At the r²SCAN+rVV10 level, CdZn2Se3 [Cc] shows a net magnetization of 0.00 μB/atom. At the r²SCAN+rVV10 level, Bi2AsSe2 [C2/m] shows a net magnetization of 0.00 μB/atom. At the r2SCAN level, Pt3Ga(2 0 1) surface [P4/mbm] shows a surface formation energy of 1.78 J/m2. According to the study of adsorption in HSE06 (starting from r²SCAN's structures), Zr3InS(1 3 0) surface [Cmcm] has a HSE06-calculated hydrogen adsorption energy ΔE_H of -1.16 eV. According to r2SCAN, Y6Ni2Hg(1 0 0) surface [Immm] (remark: on (100), next to Hg and Y) has an E_ads(dissociated H2, adjacent fragments, r2SCAN) of -0.78 eV. At the derived from HSE06, and from the study of doping limits (r²SCAN+rVV10, against HSE06's band edges) level, Cu2CdSnTe2S2 [Fmm2] shows a Fermi energy range ΔE_F between the two doping limits of 0.49 eV. At the HSE06 level, AgZnGaS3 [Cm] shows a theoretical energy band gap of 1.93 eV. At the r²SCANh level, Ag7CuCd4Si4S16 [I-4] shows a ΔH_f of -0.60 eV atom⁻¹. At the PBEsol, of the electrons alone, at long wavelengths level, La3Ga5SnO14 [P321] shows a refractive index n of 2.039 and a Δn of 0.019. At the r²SCAN+rVV10 level, HfGeSe3 [Pnma] shows a modulus of rigidity of 16 GPa and a modulus of elasticity of 40 GPa. According to rev-vdW-DF2, Ta5Te2(0 0 1) surface [I4/mmm] has a WF of 4.10 eV. According to an estimate of Ce³⁺'s light (PBEsol ΔSCF and a learned potential's force constants), CsGdSiS4 [P2_12_12_1] has a predicted Stokes shift ΔS of the Ce³⁺ activator of 0.29 eV and an estimated FWHM of each of the two Ce³⁺ emission bands at 300 K of 213 meV. According to r2SCAN, Li_{i} in AlB2-type zirconium diboride has a Li binding energy (one added atom) of -5.69 eV, a voltage on addition of one Li atom of -5.69 V, a partial atomic volume of a single added Li atom of 10.0 Å³ and a change in the cell's net magnetic moment due to a single lithium interstitial of 0.00 μB. According to a hybrid's calculation of manganese's light (HSE06 ΔSCF on r²SCAN+U's structure, scaled to measurement), Na2Zn2Si2O7 [Ama2] has an emission energy E_em of Mn²⁺ of 2.272 eV. According to r2SCAN, Ca3Zn3Ga2(0 1 0) surface [Cmcm] has a WF of 2.65 eV. In experiments on CaMg2Bi2 (P-3m1), the density is 5.8 g/cm³ (Al2CaSi2 type, direct density measurement). According to r²SCAN+rVV10, CaMg2Bi2 [P-3m1] has a density of 5.66 g/cm3 and a cohesive energy (E_coh) of 2.89 eV atom⁻¹.